DFT results

* Sr4Te2BrCl3 (Cm): HSE06 hybrid DFT calculated band gap 3.83 eV
* vacancy-ordered double perovskite SnRb2Cl6, -2% uniaxial deformation along [001]: RS-DDH calculated band gap 5.44 eV; vs experiment: unstrained SnRb2Cl6 (Fm-3m): optical gap 4.42 eV (powder, diffuse reflectance)
* Ba6Se3TeS2 (C2/m), -1% biaxial strain parallel to (001): DFT (PBEsol) calculated band gap 1.62 eV
* K2SrO2 (P-3m1): B1WC calculated band gap 1.60 eV
* 2H-WSe2 (P63/mmc), -3% uniaxial strain along [11-20]: HSE06+D3(BJ) calculated band gap 1.51 eV; vs experiment: WSe2 (P63/mmc): band gap 1.2 eV (n-type)
* Ga3NP2 (Imm2): HSE06 hybrid DFT calculated band gap 1.21 eV
* Pt3Cu (P4/mmm): HISS calculated band gap 0.00 eV
* beryllium silver titanium sulfide BeAg2TiS4 (I-42m): DD-r2SCANH+SOC calculated band gap 2.09 eV
* Ba4As5P7 (P1): DFT-LDA calculated band gap 1.13 eV
* ZrHfGeN (P-6m2), same cell size and shape as HfZrSnN: HSE06 hybrid DFT calculated band gap 0.00 eV
* InGa2BAs4 (R3m), -1.6% biaxial strain in the (0001) plane: r2SCAN meta-GGA calculated band gap 0.00 eV
* ZnAg2SiO4 (Pc), biaxially strained by +3% in the (001) plane, cell otherwise fixed: DFT (PBEsol) calculated band gap 0.53 eV
* AlGa3N2As2 (Cm): DFT (PBEsol) calculated band gap 0.00 eV
* Ru-Zr compound RuZr (R-3m): HSE06 hybrid DFT calculated band gap 0.00 eV
* Sc2GeSe4 (C2/m): HSE06 hybrid DFT calculated band gap 0.93 eV
* PbSn2SiO8 (C2/m), same cell size and shape as Sn2GeSiO8: DD-r2SCANH calculated band gap 4.26 eV